First-principles data

| crystal | space group | case | theory | V/N [Å^3/atom] | observed |
|---|---|---|---|---|---|
| rock-salt zirconium(IV) carbide | - | ε_biax = +2.25% in the (001) plane | rev-vdW-DF2 | 13.3 | unstrained ZrC (Fm-3m): volume = 12.98 Å³/atom (298 K, diffraction) |
| YSF | R-3m | - | r2SCAN meta-GGA | 19.5 | YSF (P63/mmc): volume = 19.88 Å³/atom (diffraction) |
| Sr3LaBi2 | Immm | - | SevenNet-0 (machine-learned potential) | 39.2 | - |
| rhombohedral RbO3F | No. 160 | - | revPBE+D3(BJ) | 20.6 | - |
| rhombohedral Nb2MoB6 | No. 166 | - | DFT (PBEsol) | 8.9 | - |
| rhombohedral RbYS2 | No. 166 | - | WC | 26.6 | volume = 26.95 Å³/atom (302 K, diffraction) |
| palladium | - | - | DFT-LDA | 14.2 | volume = 14.75 Å³/atom (diffraction) |
| w-BN | P63mc | +2% biaxial strain in the (10-10) plane | PET-OMat-S (machine-learned potential) | 6.2 | unstrained BN (F-43m): volume = 5.91 Å³/atom (diffraction) |
| cubic sodium hydride | No. 225 | under 6 GPa | DFT (PBEsol) | 11.5 | NaH (Fm-3m) at ambient pressure: volume = 14.53 Å³/atom (diffraction) |
| delafossite copper(I) gallium oxide | No. 166 | uniaxial strain ∥ [0001]: +2.4% | DFT (PBEsol) | 11.0 | unstrained CuGaO2 (R-3m): volume = 11.32 Å³/atom (diffraction) |
| YScAl2N4 | P4mm | - | PET-OMat-S+D3(BJ) (machine-learned potential) | 10.9 | - |
| NbSiAs | P4/nmm | - | DFT (PBEsol) | 15.8 | volume = 16.04 Å³/atom (diffraction) |